We ran PBEsol+DMFT on zirconium at the hafnium position (ZrHf) (site 3 of 4) in Hf₄Cr₃C₂N₅ in R3m, no. 160 (8.33% Zr) and found that its largest lasting moment of a d shell in the paramagnet is 2.239 μB and its largest instantaneous moment of a d shell is 2.637 μB.

When Na₂PdH₆ in Fm-3m, no. 225 is calculated with r2SCAN+rVV10, the formation energy is -0.24 eV/atom.

When a neutral potassium vacancy (VK) (site 2 of 2) in alpha-potassium tetrabromozincate (28-atom cell) is calculated with HSE06, the calculated widest gap near the Fermi level is 5.040 eV and the calculated gap between filled and empty levels is 0.000 eV.

We ran PBEsol on Ga₄AlPSb₄ in Cm, no. 8 and found that its density of states within about 0.4 eV of the Fermi level is 0.053 states/eV per atom.

We ran SOGGA on MgCd₃S₂Se₂ in Fmm2, no. 42 and found that its calculated widest gap near the Fermi level is 1.145 eV and its calculated gap between filled and empty levels is 1.145 eV.

When the HfCrSi(100) surface in Pnma, no. 62 (13.3 Å film) is calculated with BLYP (remark: doubtful: it includes the strain energy of another functional's geometry), the surface energy is 2.18 J/m2.

We ran LDA on copper at the magnesium position (CuMg) in CaMgTi₂O₆ in R3, no. 146 (1 in 4) and found that its calculated widest gap near the Fermi level is 2.136 eV and its calculated gap between filled and empty levels is 0.000 eV.

We ran r2SCAN on a neutral indium vacancy (VIn) (site 3 of 4) in In₂AlN₃ in Cm, no. 8 (36-atom cell, from the pure elements) and found that its formation energy is 6.05 eV.

We ran PBEsol on the ScNb₂O₆(010) surface in P2₁/c, no. 14 (9.5 Å film) and found that its ionization potential is 4.63 eV.

When KY₂MnO₅ in Immm, no. 71 is calculated with PBEsol, the calculated band gap is 0.00 eV.

We ran HISS on the Cd₄HgS₄Se(010) surface in Imm2, no. 44 (8.3 Å film) (remark: doubtful: it includes the strain energy of another functional's geometry) and found that its surface energy is 0.37 J/m2.

When TmAg2In in Fm-3m is calculated with PET-OMat-S (machine-learned potential), the volume is 20.9 Å³/atom. Measurements on it find a volume of 20.24 Å³/atom (diffraction).

We ran LDA on a neutral Al-on-Cu antisite in CrCuAl in P4/nmm (24-atom cell, from the pure elements) (remark: doubtful: it includes the strain energy of another functional's geometry) and found that its formation energy is 0.23 eV.

We ran TM on a neutral indium vacancy (VIn) in InAl₅As₆ in C2, no. 5 (48-atom cell) and found that its net spin moment of the cell is 2.999 μB and its largest spin moment on one atom is 0.255 μB.

When CsRbK2Na4Se4 in I4mm is calculated with PBEsol, the formation energy is -1.08 eV/atom.

When hcp barium is calculated with r2SCAN, the lattice constant a is 4.515 Å and the lattice constant c is 7.488 Å.

When Ag6Cd2HgSn3S6Se6 in P1 is calculated with r2SCAN, the calculated band gap is 0.21 eV.

We ran evGW@r2SCAN on a neutral Br-on-Cl antisite in BrCl in Cmcm (32-atom cell) and found that its calculated widest gap near the Fermi level is 4.541 eV and its calculated gap between filled and empty levels is 4.541 eV.

We ran PET-OMat-S (machine-learned potential) on Rb₂ZnAsH in P2₁/m, no. 11 and found that its volume is 29.6 Å³/atom.

We ran PBEsol on the (11-20) surface of InVSe2 in P-6m2 (6.6 Å film) and found that its work function is 4.60 eV.

When MgIn2AlSn2 in Ibam is calculated with r2SCAN+rVV10, the formation energy is 0.01 eV/atom.

When the Ta₇Nb(100) surface in I4/mmm, no. 139 (4.6 Å film) is calculated with r2SCAN, the density of states within about 0.2 eV of the Fermi level is 1.408 states/eV per atom.

We ran HSE06 on the CsAuSe₃(100) surface in C2/c, no. 15 (9.1 Å film) and found that its electron affinity is 3.03 eV.

We ran r2SCAN on SnGeC8 in Cm and found that its volume is 8.5 Å³/atom.

We ran vdW-DF3-opt1 on LaYSn₂ in Pm, no. 6 and found that its density of states within about 0.4 eV of the Fermi level is 0.688 states/eV per atom.

We ran r2SCAN on the (110) surface of HfGe2 in Cmcm (11.0 Å film) and found that its calculated band gap is 0.00 eV. Experimentally, bulk HfGe2 (Cmcm) has a band gap of 0 eV (a metal, no gap).

We ran LDA on the Ti₄GaAlN₂(11-20) surface in P-6m2, no. 187 (5.9 Å film) and found that its work function is 3.01 eV.

We ran LDA on the La₃ZnAl₃Si₂(10-10) surface in P-62m, no. 189 (6.2 Å film) and found that its work function is 2.76 eV.

When copper at the chromium position (CuCr) (site 3 of 3) in Cr₅MnRh₆ in Cmmm, no. 65 (1 in 15) is calculated with PBEsol (remark: not the ground state; doubtful), the substitution energy is 0.05 eV.

We ran MACE-MPA-0 (machine-learned potential) on the (001) surface of scheelite-type BaMoO4 in I41/a (9.5 Å film) and found that its surface energy is 0.39 J/m2.

When Ba₂CaLa₃Ge₃Sn₃ in C2, no. 5 is calculated with SevenNet-0 (machine-learned potential), the bulk modulus is 38 GPa.

When magnesium at the niobium position (MgNb) in β-diniobium carbide (1 in 18) is calculated with PBEsol, the substitution energy is 2.24 eV.